DFT results

* CaMgZn4As4 (#10), +0.75% shear strain between [100] and [010]: rev-vdW-DF2 (remark: doubtful: the gap is so narrow that the bands may be crossed or inverted) theoretical band-gap energy 0.07 eV
* Ba3TaTi2O9 (#123): r²SCAN theoretical band-gap energy 0.00 eV
* Ta3VTe8 (P3m1): PBE theoretical band-gap energy 0.00 eV
* FeCoMn (#156): PBEsol (remark: doubtful) theoretical band-gap energy 0.00 eV
* GaBP2 (R3m), -2% biaxial strain in the (0001) plane: WC (remark: doubtful: the gap is so narrow that the bands may be crossed or inverted) theoretical band-gap energy 0.08 eV
* ordered Sn0.25Ge0.25Si0.5O2 (#143), at 6 GPa: r²SCAN theoretical band-gap energy 3.72 eV
* NbS2 (#194): LDA (VWN) theoretical band-gap energy 0.00 eV [experiment: band gap = 0 eV (2H, a metal, no gap)]
* ordered Cd0.5Zn0.5Se (#160): HSE06 theoretical band-gap energy 1.68 eV [experiment: Cd0.5Zn0.5Se (alloy, F-43m): band gap = 2.1 eV (experimental value quoted from Adachi's 2009 compilation)]
* HfSn2GeO8 (#6): HSE06 theoretical band-gap energy 3.39 eV
* Cu (#213): PBE theoretical band-gap energy 0.00 eV [experiment: Cu (phase not stated): band gap = 0 eV (a metal, no gap)]
* Ti3AlN4 (R-3m): r2SCAN+rVV10 theoretical band-gap energy 0.00 eV
* Hf3ReS4Se4 (P3m1), at 4 GPa: r²SCAN theoretical band-gap energy 0.00 eV
* ordered Sc0.5Al0.5N (#33), -2.25% biaxial strain in the (100) plane, other dimensions held: HSE06 theoretical band-gap energy 3.58 eV
* Al3P2As (#44), +2% uniaxial strain along [001], other dimensions held: HSE06@PBE theoretical band-gap energy 2.12 eV
* ordered Ge0.25Si0.75O2 (#71), -4.5% uniaxial strain along [010], other dimensions held: HSE06 theoretical band-gap energy 6.32 eV
* ordered In0.5Ga0.5S0.5Se0.5, sheet, +4.8% uniaxial strain in its plane, at right angles to a shortest lattice vector: HSE06@PBE theoretical band-gap energy 1.86 eV